Computed values

With r2SCAN, we obtain for Y₃Rh₂Si₃ (Cmcm) a bulk modulus B0 of 115 GPa.

Calculations on CoIr8 (I4/mmm) with r2SCAN yield a bulk modulus B0 of 350 GPa.

With r2SCAN, we obtain for YAg3P2S8 (C2/c) a bulk modulus B0 of 40 GPa.

Calculations on infinite-layer CaCuO₂ with r2SCAN yield a bulk modulus B0 of 138 GPa. As measured, it has a bulk modulus of 96 GPa.

With r2SCAN, we obtain for La₂Ir₄AlSn₃ (P4̄m2) a bulk modulus B0 of 138 GPa.

Calculations on Mg₅Ir (C2/m) with r2SCAN yield a bulk modulus B0 of 52 GPa.

With r2SCAN, we obtain for LaBN₂ (R3̄c) a bulk modulus B0 of 144 GPa.

Calculations on Ti₃Se (I4̄) with r2SCAN yield a bulk modulus B0 of 136 GPa.

Calculations on Sc₅Bi₄Te (I4/m) with r2SCAN+rVV10 yield a bulk modulus B0 of 67 GPa.

Calculations on Sc2Co2Ga3 (C2/m) with r2SCAN yield a bulk modulus B0 of 112 GPa.

Calculations on ScPdAg (Cmcm) with r2SCAN yield a bulk modulus B0 of 112 GPa.

With r2SCAN+rVV10, we obtain for PtSnTe₄ (P2/m) a bulk modulus B0 of 39 GPa.